Benchmark for Heusler ScCu2In (Fm-3m)

Volume
- calculated, MS-PBEl: 16.21 Å³/atom
- calculated, DFT-HSE06: 16.42 Å³/atom
- calculated, rSCAN: 16.1 Å³/atom
- calculated, LDA+SOC: 15.22 Å³/atom
- calculated, PET-OMAD-S (machine-learned potential): 15.75 Å³/atom
- calculated, DFT-r2SCAN: 16.09 Å³/atom
- calculated, CHGNet 0.3.0 (machine-learned potential): 16.33 Å³/atom
- calculated, HSE12s: 16.54 Å³/atom
- calculated, DFT-PBEsol: 15.75 Å³/atom
- calculated, BLYP: 17.28 Å³/atom
- calculated, r2SCAN+D3(BJ)-ATM+SOC: 15.87 Å³/atom
- calculated, SevenNet-0 (machine-learned potential): 16.49 Å³/atom
- calculated, DFT (LDA): 15.13 Å³/atom
- calculated, DFT-PBE: 16.61 Å³/atom
- experiment: 16.09 Å³/atom (diffraction)

Lattice constant a
- calculated, DFT-PBEsol: 6.317 Å
- calculated, DFT-PBE: 6.43 Å
- calculated, DFT-r2SCAN: 6.362 Å
- experiment: 6.362 Å (diffraction)